Computed values

compound & symmetry & case & functional & remark & result & observed \\
\hline
rhombohedral Bi1 O3 Ti1 & R-3c, #167 & - & DFT (r2SCAN) & - & calculated band gap 0.0 eV & - \\
orthorhombic Nb2 Ta1 W2 Zr1 & Pmma, #51 & - & DFT (PBEsol) & - & DOS near E$_{F}$ (about ±0.4 eV) 0.599 states/eV per atom & - \\
rhombohedral Al1 Ga1 P2 & R3m, #160 & (11-20)-oriented surface, 7.8 Å film & HSE06@PBE & - & E$_{vac}$ − E$_{VBM}$ 6.0 eV & - \\
Pt & - & - & WC & doubtful & DOS near E$_{F}$ (about ±0.4 eV) 1.570 states/eV per atom & - \\
cristobalite SiO$_{2}$ & P4$_{1}$2$_{1}$2, #92 & (100)-oriented surface, 7.5 Å film & DFT (LDA) & - & CBM depth below vacuum 2.9 eV & SiO2 (phase not stated): electron affinity 0.9 eV \\
Cs2PdHgCl6 & I4/mmm & - & DFT (PBE) & - & lattice constant a 7.661 Å; cell length c 10.98 Å; ρ$_{calc}$ 4.048 g cm⁻³; mean NN distance 2.643 Å; average Cl nearest-neighbor distance 2.341 Å & a = 7.432, c = 10.874 Å (diffraction) \\
rhombohedral C & R-3m, #166 & two-dimensional crystal, 4 layers & DFT (LDA) & without LO-TO splitting & highest-frequency Γ mode without LO–TO splitting 1621 cm⁻¹ & - \\
ScIn3O6 & R3 & Zn substituting for In (site 3 of 3), 1 in 12 & PET-OMat-S (machine-learned potential) & - & substitution energy 1.6 eV & - \\
monoclinic Al4 As1 P3 & Cm, #8 & (010)-oriented surface, 5.9 Å film & PBE0@PBE & doubtful: the step to a band edge, which was taken from another method's bands, may not hold here & calculated band gap 1.7 eV & - \\
GaAlNP & P3m1 & - & optB86b-vdW & doubtful: it includes the strain energy of another functional's geometry & formation energy -0.5 eV per atom & - \\
tetragonal Al2 P1 Sb1 & P-4m2, #115 & - & DFT (r2SCAN) & - & calculated band gap 0.9 eV & - \\
orthorhombic Hf1 Sb4 Sr1 & Aem2, #39 & - & DFT (PBEsol) & - & DOS near E$_{F}$ (about ±0.4 eV) 0.463 states/eV per atom & - \\
Pb4Hf2ZrNbO12 & I4/mmm & - & MACE-MPA-0 (machine-learned potential) & - & formation energy -2.5 eV per atom & - \\
monoclinic Hg2 S1 Se1 & Cm, #8 & (010)-oriented surface, 8.5 Å film & DFT (PBE) & - & CBM depth below vacuum 4.5 eV & - \\
trigonal Au5 Cu1 Sn6 & P-3m1, #164 & - & SevenNet-l3i5 (machine-learned potential) & - & min. optical phonon freq. at Γ (imag. as negative) 21.69 cm⁻¹ & - \\
rhombohedral Co1 Ni1 O6 Ti2 & R3, #146 & aluminum on the cobalt site, 1 in 4 & DFT (PBE) & - & lattice constant a 5.059 Å; cell length c 13.83 Å; mean distance between the dopant and its 6 nearest neighbours 1.962 Å; ΔV/V (per-atom volumes) -1.013 % & - \\
cubic As4 B1 Ga3 & P-43m, #215 & sulfur on the arsenic site, 1 in 16 & DFT (PBE) & doubtful & substitution energy 0.3 eV & - \\
monoclinic Br4 Pb1 Sn1 & C2/m, #12 & - & WC & - & CBM effective mass 0.43 m_0 & - \\
CeNi2SiGe & I4mm & (100) surface, 4.1 Å film & DFT (r2SCAN) & doubtful: it includes the strain energy of another functional's geometry & surface energy γ 1.6 J m⁻² & - \\
hexagonal In1 Te1 & P-6m2, #187 & two-dimensional crystal, 1 layer & SCAN & - & CBM depth below vacuum 3.8 eV & - \\
trigonal Cr1 Ge1 Te2 & P-3m1, #164 & (10-10)-oriented surface, 14.4 Å film & PET-OMat-S (machine-learned potential) & - & surface energy γ 0.2 J m⁻² & - \\
orthorhombic Pd1 S2 & Pbca, #61 & - & PET-OMAD-S (machine-learned potential) & - & V/N 19 Å^3/atom & volume 18.99 Å³/atom (diffraction) \\
trigonal As3 Ga4 In2 N3 & P3m1, #156 & neutral vacancy on the gallium sublattice (site 4 of 4), 36-atom cell, from the pure elements & WC & doubtful: it includes the strain energy of another functional's geometry & energy of formation 2.3 eV & - \\
Al4SnSiO10 & Amm2 & - & DFT (LDA) & - & CBM effective mass 0.55 m_0 & - \\